DFT results

PBE+D3 run on YBCO-124 (Ba2YCu4O8) finished: elastic stiffness constant C33 = 184 GPa, elastic stiffness constant C44 = 13.1 GPa, elastic stiffness constant C66 = 52.9 GPa
SCAN run on wurtzite beryllium oxide finished: compressional wave velocity vp = 12.2 km s⁻¹, shear wave velocity = 7.42 km s⁻¹, Debye temp. = 1284 K [lab value: longitudinal speed of sound = 12.4 km/s, transverse speed of sound = 7.411 km/s (wurtzite, 298 K, Hill average of single-crystal elastic constants, ultrasonic pulse), Debye temperature = 1173 K]
LAK run on orthorhombic Bi₂Fe₄O₉ [Pbam] finished: V/N = 14 Å³/atom [lab value: volume = 13.43 Å³/atom (diffraction)]
AM05 run on monoclinic In₄P₆S₁₈ [P2₁/c] (remark: it relaxed far from the starting structure) finished: calculated band gap Eg = 1.7 eV
r²SCAN+rVV10 run on chalcopyrite zinc germanium arsenide finished: cohesive energy E_coh = 3.18 eV/atom
r2SCAN run on half-Heusler CoSbZr finished: elastic stiffness constant C33 = 293 GPa, elastic stiffness constant C44 = 73.0 GPa, elastic stiffness constant C66 = 73.0 GPa
revPBE+D3 run on B1 rubidium chloride finished: highest Γ phonon frequency (with NAC) = 167 cm-1, wavenumber of the LO mode at the zone centre = 167 cm-1 [lab value: zone-centre LO phonon = 171 cm⁻¹ (at 77 or 295 K)]
HSE06 run on orthorhombic ZnGeN2 [Pna21] finished: calculated band gap Eg = 3.3 eV [lab value: band gap = 3.4 eV (beta-NaFeO2-type orthorhombic, powder, UV-vis diffuse reflectance)]
HSE06+D3 run on cubic spinel cadmium chromite (remark: the highest of several) finished: wavenumber of the LO mode at the zone centre = 711 cm-1
rVV10 run on rhombohedral dicalcium nitride (Ca₂N) [R-3m] finished: incompressibility = 36 GPa [lab value: bulk modulus = 48.9 GPa (powder, synchrotron XRD in a diamond anvil cell without pressure medium)]
HSE06 run on K3Cu3Th2S7 [Cmcm] finished: calculated minimum direct energy gap = 2.43 eV [lab value: optical gap = 2.49 eV (at an unstated temperature, by optical spectroscopy)]
vdW-DF2 run on TlTaS3 [Pnma] finished: a-axis lattice constant = 9.669 Å, lattice constant b = 3.624 Å, cell length c = 14.995 Å [lab value: a = 9.228, b = 3.503, c = 14.209 Å (diffraction, on the paper's own axes)]
DD-RSH-CAM with spin-orbit coupling run on monoclinic KSb [P2₁/c], based on the r²SCAN-rVV10 crystal structure finished: calculated minimum direct energy gap = 1.45 eV [lab value: band gap = 0.9 eV]
PBE run on orthorhombic lanthanum nickel carbide (LaNiC₂) [Amm2] finished: a-axis lattice constant = 4.002 Å, lattice constant b = 4.567 Å, cell length c = 6.132 Å [lab value: a = 3.96, b = 4.564, c = 6.203 Å (orthorhombic Amm2, powder XRD, on the paper's own axes)]
r²SCAN0 run on gamma-tin nitride finished: elastic stiffness constant C33 = 320 GPa, elastic stiffness constant C44 = 157 GPa, elastic stiffness constant C66 = 157 GPa
BLYP run on cubic cadmium fluoride finished: modulus of elasticity in shear (isotropic) = 25.0 GPa, aggregate Young's modulus = 68.5 GPa, Poisson's ratio of a randomly oriented polycrystal = 0.372, elastic stiffness constant C11 = 158 GPa, elastic stiffness constant C12 = 54.5 GPa, elastic stiffness constant C13 = 54.5 GPa [lab value: shear modulus = 33.01 GPa (fluorite, 295 K, Hill average of single-crystal constants, ultrasonic pulse), Poisson's ratio = 0.358 (fluorite, 295 K, Hill average of single-crystal constants, ultrasonic pulse), C11 = 184 GPa (fluorite, single crystal, 295 K), C12 = 66.7 GPa]
revPBE+D3 run on cubic ETO finished: elastic stiffness constant C33 = 344 GPa, elastic stiffness constant C44 = 95.2 GPa, elastic stiffness constant C66 = 95.2 GPa [lab value: C44 = 116.3 GPa (cubic perovskite, single crystal, 288 K, resonant ultrasound spectroscopy)]
revPBE+D3 run on Y5Sn3 [P63/mcm] finished: a-axis lattice constant = 8.866 Å, cell length c = 6.447 Å [lab value: a = 8.902, c = 6.536 Å (precipitate in Ti alloy)]
BEEF-vdW, with its ensemble's spread run on zincblende indium arsenide [F-43m] finished: formation enthalpy = -0.2 eV/atom [lab value: formation enthalpy = -58.6 kJ/mol, or -0.304 eV/atom (298 K)]
RPBE run on CoSn-type PbRh finished: formation enthalpy = -0.1 eV/atom [lab value: formation enthalpy = -33 kJ/mol (high-temperature direct synthesis calorimetry)]
r2SCAN run on tetragonal Ag₅CsTe₃ [P4₂/mnm] finished: calculated band gap Eg = 0.2 eV
an optimally tuned hybrid with spin-orbit coupling run on monoclinic Nb₂O₁₅Pb₂Se₄ [C2/c], structure from r2SCAN relaxation finished: calculated minimum direct energy gap = 4.51 eV
PBE0 run on alpha-chromium(III) oxide finished: a-axis lattice constant = 4.950 Å, cell length c = 13.586 Å [lab value: a = 4.95, c = 13.66 Å (corundum (Al2O3 type))]
r2SCAN run on γ-titanium aluminide finished: a-axis lattice constant = 2.810 Å, cell length c = 4.075 Å [lab value: TiAl (tetragonal P4/mmm): a = 2.831, c = 4.067 Å (phase in multiphase Ta-doped Ti-Al alloy, XRD Rietveld refinement)]
RPBE run on kesterite copper zinc germanium sulfide [I-4] finished: calculated band gap Eg = 0.4 eV [lab value: band gap = 2.07 eV (300 K, optical transmission)]
r2SCAN run on Pb7Bi4Se13 [C2/m] finished: formation enthalpy = -0.6 eV/atom
HSE06 run on AlCTi₂ MAX phase finished: magnetic moment = 0.0 μ_B/atom
HSE06 run on pyrite-type rhodium diselenide finished: calculated band gap Eg = 0.0 eV [lab value: RhSe2 (IrSe2 structure, Pnma): optical gap = 0.6 eV (polycrystal, n-type)]
HSEsol run on orthorhombic potassium perchlorate finished: calculated minimum direct energy gap = 8.16 eV [lab value: band gap = 6.0 eV (approximate value)]
rVV10 run on CuCd(SeO3)2 [P21/c] finished: calculated band gap Eg = 0.9 eV
HSE06+D3 run on monoclinic cupric oxide finished: a-axis lattice constant = 4.578 Å, lattice constant b = 3.471 Å, cell length c = 5.103 Å, lattice angle β = 98.48 degrees [lab value: a = 4.65, c = 5.11 Å (on the paper's own axes)]
BEEF-vdW run on tetragonal AgHf [P4/nmm] finished: formation enthalpy = -0.1 eV/atom